Computed values

* Nb₄W₃Mo₂ (10-10) surface [P-3m1], thickness t = 7.8 Å: HSE06 electron work function 3.9 eV
* Ru₄FeIr₄ (101) surface [I4/mmm], thickness t = 3.4 Å: HSE06 (remark: doubtful) electron work function 4.8 eV
* CoNiAs (10-10) surface [P-62m], thickness t = 20.8 Å: AM05 electron work function 4.5 eV
* epsilon-Au₃In (001) surface, thickness t = 5.1 Å: HSE06 electron work function 4.7 eV
* TiNiAl2 [P3m1], (11-20) surface, 9.8 Å film: HSE06 electron work function 3.6 eV
* TaMo2S6 [Cm], sheet, 2 layers: r2SCAN+D3(BJ)-ATM electron work function 6.0 eV
* ordered Hf₀.₅Ti₀.₅Ni (010) surface [P2₁/m], thickness t = 9.9 Å: PBEsol electron work function 4.2 eV
* Y₃Ni₂Zn (101) surface [P4/mmm], thickness t = 9.7 Å: PBEsol electron work function 3.6 eV
* YAgCuIn (110) surface [F-43m], thickness t = 7.1 Å: LDA electron work function 4.1 eV
* Sc₂Te, slab model of the (100) surface, ≈8-Å-thick layer: TM electron work function 3.6 eV
* ZrPtSi₂ (001) surface [Cmcm], thickness t = 9.8 Å: r2SCAN+SOC electron work function 4.5 eV
* Sc2NiGa, (110) film, about 9 Å thick (on the ordered crystal's own axes): v2-sregTM electron work function 3.8 eV
* NiSn₆Bi (110) surface [C2/m], thickness t = 3.4 Å: SG4 (remark: doubtful) electron work function 4.4 eV
* HfMn₄As₂ (001) surface [P4₂/mnm], thickness t = 9.4 Å: r2SCAN (remark: doubtful) electron work function 4.3 eV
* Zr₈N₂O₃ (110) surface [C2/m], thickness t = 16.4 Å: vdW-DF-cx electron work function 2.5 eV
* SrIn5 [Cmmm], (100) surface, 9.4 Å film: HSE06 electron work function 3.7 eV
* L21 MnFe₂Al (110) surface, thickness t = 6.0 Å: PBEsol (remark: not the ground state) electron work function 4.9 eV
* ZrNb₃Al₂C₂ (11-20) surface [P3m1], thickness t = 4.7 Å: PBEsol electron work function 3.7 eV
* Ti6CuTe2 [P-62m], (10-10) surface, 12.2 Å film: HISS electron work function 3.8 eV
* Ti₄CuGaN₂ (11-20) surface [P-6m2], thickness t = 7.4 Å: LDA electron work function 3.3 eV
* TiNb, slab model of the (110) surface, ~10 Å thick, outermost Nb replaced by Ta: HSE12s electron work function 5.1 eV
* ordered In₀.₅Ga₀.₅O (11-20) surface [R-3m], thickness t = 6.0 Å: LDA electron work function 4.8 eV
* Mo₂Co₃Si₄ (010) surface [Imm2], thickness t = 17.3 Å: PBEsol electron work function 4.6 eV
* diyttrium carbide (001) surface [Fd-3m], thickness t = 12.8 Å: PBEsol electron work function 2.9 eV; vs experimental value: Y2C (R-3m): work function 2.9 eV (polycrystal, photoelectron spectroscopy)
* Ti₂WCu (110) surface [P4/mmm], thickness t = 4.5 Å: r2SCAN+SOC electron work function 4.2 eV
* TaFeGe (10-10) surface [P-62m], thickness t = 10.7 Å: r2SCAN (remark: doubtful) electron work function 4.2 eV
* Ru3Ga2Al [Cmmm], (100) surface, 4.2 Å film: r2SCAN+SOC electron work function 4.7 eV
* CaNi₂Ga₂, slab model of the (100) surface, ~8 Å thick, outermost Ca replaced by Li: HSE06 electron work function 4.1 eV
* Hf₄ZrC₂N₃ (110) surface [I4mm], thickness t = 9.1 Å: PBEsol electron work function 2.7 eV
* IrRh (110) surface [Pmmn], thickness t = 11.0 Å: PBEsol electron work function 5.5 eV
* Ag₅Cu₃ (100) surface [I4mm], thickness t = 3.9 Å: r2SCAN electron work function 4.5 eV
* Y₄Ga₂O (100) surface [I4/mmm], thickness t = 9.0 Å: PBEsol (remark: doubtful: the cells may differ in a second way, such as a distortion that only some of them made, so their differences needn't come from the stated change) electron work function 2.9 eV